First-principles data

formula, symmetry, case, theory, result, experimental value
Na3AlP2, Ibam, -, DFT (r2SCAN), mean atomic volume 22.3 Å^3/atom, volume = 22.63 Å³/atom (diffraction)
Ag2TeO5, Cc, calculated at 300 K, DFT (r2SCAN), phonon frequency at 50% of cumulative κ_lat (grain size 100 nm) 66 cm-1; phonon frequency at 90% of cumulative κ_lat (grain size 100 nm) 273 cm-1, -
KHoP4O12, C2/c, calculated at 300 K, DFT (r2SCAN), "single-grain lattice thermal conductivity κl (a axis, 100 nm grain) 1.4 W m-1 K-1; lattice thermal conductivity κL of an individual 100 nm crystallite along the b axis 1.1 W m-1 K-1; intragrain lattice thermal conductivity along c for a grain size of 100 nm 1.2 W m-1 K-1", -
Bi4SnTe7, P-3m1, -, r2SCAN+rVV10, percentage change in lattice constant a for a volume change of 1% 0.19; percent change in lattice parameter c per 1% change in volume 0.62, -
ordered CdSnSb0.5P1.5, C2, -, r2SCAN and r2SCAN+rVV10, static dielectric constant 15.1, -
CaAl2Si6O16, P1, -, DFT (r2SCAN), optical dielectric constant 2.31; phonon contribution to the static permittivity 2.47; refractive index n 1.52; birefringence 0.021; normal-incidence reflectance below the band gap 0.042; electronic polarisability 25.5 Å³ per formula unit, -
BaCeO3, Imma, -, DFT (r2SCAN), distance to the convex hull 0.0 meV per atom; E_coh 6.33 eV atom⁻¹; density ρ 6.30 g cm⁻³, "BaCeO3 (perovskite type, Pnma): density = 6.355 g/cm³ (X-ray cell volume)"
MoB, I41/amd, at 300 K, DFT (r2SCAN), frequency below which phonons contribute 50% of κL 138 cm-1; frequency below which phonons contribute 90% of κL 197 cm-1, -